First-principles data

Task: estimate the HSE12s+SOC result for AgBrCl (space group P21/m).
Answer: density of states within about 0.2 eV of the Fermi level 0.619 states/eV per atom

Task: estimate the HSE06 result for a neutral tin-on-germanium antisite (SnGe) in SrNiSnGe2 (space group I4mm) (relative to the pure elements, supercell of 25 atoms) (remark: doubtful: it includes the strain energy of another functional's geometry).
Answer: formation energy 0.06 eV

Task: estimate the HSE06 result for V substituting for Ti in TiNb2Ga4 (space group I4/mmm) (1 in 4) (remark: doubtful: the cell isn't fully relaxed).
Answer: density of states within about 0.4 eV of the Fermi level 0.258 states/eV per atom, spin polarisation near the Fermi level 4.85 %, net spin moment of the cell 1.238 μB and largest spin moment on one atom 2.545 μB

Q: What does HSEsol give for an antimony dopant on a selenium site (SbSe) in a sheet of Ga4TeSeS2 (1/4 substitution) (remark: doubtful)?
A: The ionization energy is 5.90 eV.

Task: estimate the HSE06 result for a neutral Ag vacancy in SrAg2BiF8 (space group P-1) (36-atom cell, from the pure elements) (remark: doubtful: it includes the strain energy of another functional's geometry).
Answer: formation energy 2.22 eV

Q: What does r2SCAN-L give for a neutral indium-on-gold antisite (InAu) in AuAg2In (space group P-3m1) (36-atom simulation cell) (remark: doubtful)?
A: The density of states within about 0.4 eV of the Fermi level is 0.321 states/eV per atom.

Task: estimate the r2SCAN+D3(BJ) result for W2Mo3S6Se4 (space group Cm) (remark: doubtful).
Answer: electron effective mass 0.68 electron masses

Task: estimate the LDA result for a (001) film of Mn2Zn5 (about 10 Å thick ({11-23} on the underlying hexagonal axes)) (remark: not the ground state).
Answer: magnetic moment 0.85 μB per atom

Q: What does r2SCAN give for TiTa2NbC4(110) (space group P4mm) (4.4 Å thick)?
A: The surface energy is 1.86 J/m².

Q: What does HSE06 give for BaPdTe (space group Fdd2)?
A: The lattice constant a is 4.649 Å, the lattice constant c is 16.35 Å, the density is 6.981 g/cm³, the mean distance to the nearest neighbour is 2.982 Å and the mean distance from Ba to its 12 nearest neighbours is 3.566 Å.

Q: What does r2SCAN give for Cu substituting for Ni (next to 4 B, 6 Co, 1 Fe and 4 Ni) in FeCo4Ni3B4 (space group Amm2) (1 in 9)?
A: The density of states within about 0.4 eV of the Fermi level is 0.600 states/eV per atom, the spin polarisation near the Fermi level is -52.06 %, the net spin moment of the cell is 24.79 μB and the largest spin moment on one atom is 2.703 μB.

Task: estimate the r2SCAN+rVV10 result for MgMn2Cl6 (space group C2/m) (remark: not the ground state).
Answer: largest spin moment on one atom 4.566 μB

Task: estimate the r2SCAN+SOC result for LaHfRh2 (space group P4/mmm).
Answer: formation energy -0.79 eV per atom

Q: What does SevenNet-l3i5 (machine-learned potential) give for CuO (space group P42/mmc)?
A: The volume is 11.1 Å³ per atom.
In the lab, CuO (C2/c) shows a volume of 10.13 Å³/atom (diffraction).

Task: estimate the HSE06 result for a (001)-cut slab of Ti4Nb2Mo (t_film ≈ 12 Å, surface ∥ parent {11-20}_hex, Cr replacing the outermost Nb).
Answer: calculated band gap 0.00 eV

Q: What does HSE06+D3(BJ) give for a fluorine dopant on a sulfur site (FS) (site 2 of 3) in Hf3Ta2S3Se7 (space group P3m1) (1/9 substitution) (remark: doubtful: it includes the strain energy of another functional's geometry)?
A: The substitution energy is -1.22 eV.

Q: What does PBEsol give for Ba2HgAsSb (space group P2_1/m) (remark: without LO-TO splitting)?
A: The highest zone-center phonon is 202 cm⁻¹.

Q: What does SOGGA give for a germanium dopant on a phosphorus site (GeP) (site 3 of 10) in BaSi7P10 (space group P1) (1/20 substitution) (remark: doubtful: the moment doesn't fit the electron count, so bands are partly filled on this k-mesh)?
A: The net spin moment of the cell is 0.857 μB and the largest spin moment on one atom is 0.200 μB.

Q: What does r2SCAN+SOC give for a bromine dopant on a selenium site (BrSe) (site 3 of 3) in Sc5TeSe5 (space group P-1) (1/15 substitution) (remark: doubtful: it includes the strain energy of another functional's geometry)?
A: The substitution energy is 0.80 eV.

Task: estimate the HSE12s+SOC result for PtZnIn(110) (space group F-43m) (4.3 Å thick) (remark: doubtful: it includes the strain energy of another functional's geometry).
Answer: surface energy 0.95 J/m²

Task: estimate the r2SCAN result for Pt3Ni (space group P-6m2) (remark: doubtful: the run may have ended in a false, metastable or unconverged electronic or spin state).
Answer: density of states within about 0.4 eV of the Fermi level 1.116 states/eV per atom, spin polarisation near the Fermi level -42.44 % and largest spin moment on one atom 1.119 μB

Q: What does PBEsol give for a (110) film of La3PdZn (about 10 Å thick (on the ordered crystal's own axes))?
A: The density of states within about 0.2 eV of the Fermi level is 1.024 states/eV per atom.

Q: What does HSE06 give for a neutral oxygen interstitial defect (O_i) in Hf8C4N3 (space group C2/m) (30-atom simulation cell)?
A: The density of states within about 0.4 eV of the Fermi level is 0.195 states/eV per atom.

Task: estimate the PET-OMat-S (machine-learned potential) result for a selenium dopant on an antimony site (SeSb) (next to 3 Ca, 1 Hf and 2 Zr) in Ca2HfZrSb4 (space group P2/m) (1/16 substitution).
Answer: substitution energy -1.41 eV

Q: What does PBEsol give for KSbF6 (space group Fm-3m)?
A: The calculated smallest direct gap is 5.365 eV.

Q: What does PBEsol give for a hafnium dopant on a calcium site (HfCa) in CaWO4 (space group C2/c) (1/4 substitution) (remark: doubtful: it relaxed to a cell whose proportions differ from the given one's by over 8%)?
A: The calculated widest gap near the Fermi level is 2.989 eV and the calculated gap between filled and empty levels is 0.000 eV.

Task: estimate the HSE06 result for RaGaAs(11-20) (space group P3m1) (10.9 Å thick).
Answer: mean distance to the nearest neighbour 2.865 Å, distance between the film's outermost nuclei 9.057 Å and shortest distance between two atoms 2.538 Å

Task: estimate the r2SCAN-L result for HfTi2Te6 (space group P-31m) (remark: doubtful: it includes the strain energy of another functional's geometry).
Answer: formation energy -0.83 eV per atom

Task: estimate the PBEsol+DMFT result for Ba3NbTi2O9 (space group P-3m1).
Answer: largest lasting moment of a d shell in the paramagnet 0.142 μB and largest instantaneous moment of a d shell 1.415 μB

Task: estimate the PBEsol result for an iodine dopant on a sulfur site (IS) in K2Na2SSe (space group P4mm) (1/4 substitution) (remark: doubtful).
Answer: substitution energy 1.12 eV

Task: estimate the PBEsol result for a mercury dopant on a gallium site (HgGa) in SrPtGa (space group P-6m2) (1/8 substitution) (remark: doubtful).
Answer: substitution energy 0.48 eV

Q: What does LDA give for the (11-20) surface of Ti4C3O (space group R-3m) (7.6 Å film) (remark: doubtful: it includes the strain energy of another functional's geometry)?
A: The surface energy is 3.41 J/m².